First-principles data

crystal  space group  system  method  remark  result  experiment
ordered Sn0.2Si0.8C  P3m1  -  GFN1-xTB (tight binding)  without LO-TO splitting  ω_max(Γ) 864 cm-1  -
Co10 La1 Nd1  Pmmm  -1.5% biaxial strain in the (100) plane  GGA-PBE  -  computed bandgap energy 0.00 eV  -
Co2 Cu1 Ni1  I4/mmm  -  GGA-PBE  -  lattice parameter a 3.482 Å; c 7.366 Å; density ρ 8.927 g/cc; average nearest-neighbor distance 2.462 Å  -
SbTaS4  P3m1  -  SCAN  -  near-Fermi-level density of states (DOS, window half-width ≈ 0.2 eV) 0.522 states/eV per atom  -
C16 Zr2Ni  I4/mcm  -  GGA-PBE  -  volume per atom 18.4 Å³/atom  volume 18.32 Å³/atom (diffraction)
CuC5N3H4S  P21  -  PBE+D3(BJ)  -  computed bandgap energy 1.28 eV  -
Ba2NiWO6  Fm-3m  -  MACE-MPA-0 (machine-learned potential)  -  bulk modulus 125 GPa  -
Ge1 Si3 Ta1 Ti3  Pm  +2.4% shear strain between [100] and [010]  MS2  -  near-Fermi-level density of states (DOS, window half-width ≈ 0.2 eV) 0.551 states/eV per atom  -
In2AlAsSb2  Imm2  -3% biaxial strain in the (001) plane  GGA-PBE  -  lowest ω_opt(Γ) (< 0 if imaginary) 34.59 cm-1  -
Ge4 Si2 Ta3  C2  +2.25% shear strain between [010] and [001]  WC  -  near-Fermi-level density of states (DOS, window half-width ≈ 0.2 eV) 0.387 states/eV per atom  -
LaH2Cl  P6/mmm  -  GGA-PBE  without LO-TO splitting  ω_max(Γ) 1097 cm-1  -
ordered Ga0.75Al0.25N  P-43m  +1% uniaxial strain along [111]  HSE06@PBE  -  computed bandgap energy 3.57 eV  Ga0.75Al0.25N (alloy, amorphous): optical gap 4.1 eV (film, from transmission cutoff near 300 nm, UV-visible transmission)
In1 N5 Sc3 Y1  Cm  -1% biaxial strain in the (010) plane  PET-OMAD-S (machine-learned potential)  -  volume per atom 11.9 Å³/atom  -
ordered Ge0.75Si0.25  P-6m2  +1% uniaxial strain along [0001]  GFN1-xTB (tight binding)  -  volume per atom 23.8 Å³/atom  -
C1 Mo4 N3 Zr8  P-3m1  at 8 GPa  GGA-PBEsol  -  volume per atom 15.0 Å³/atom  -
Ag1 Ni1  R-3m  +1% uniaxial strain along [0001]  SevenNet-l3i5 (machine-learned potential)  -  lowest ω_opt(Γ) (< 0 if imaginary) 97.15 cm-1  -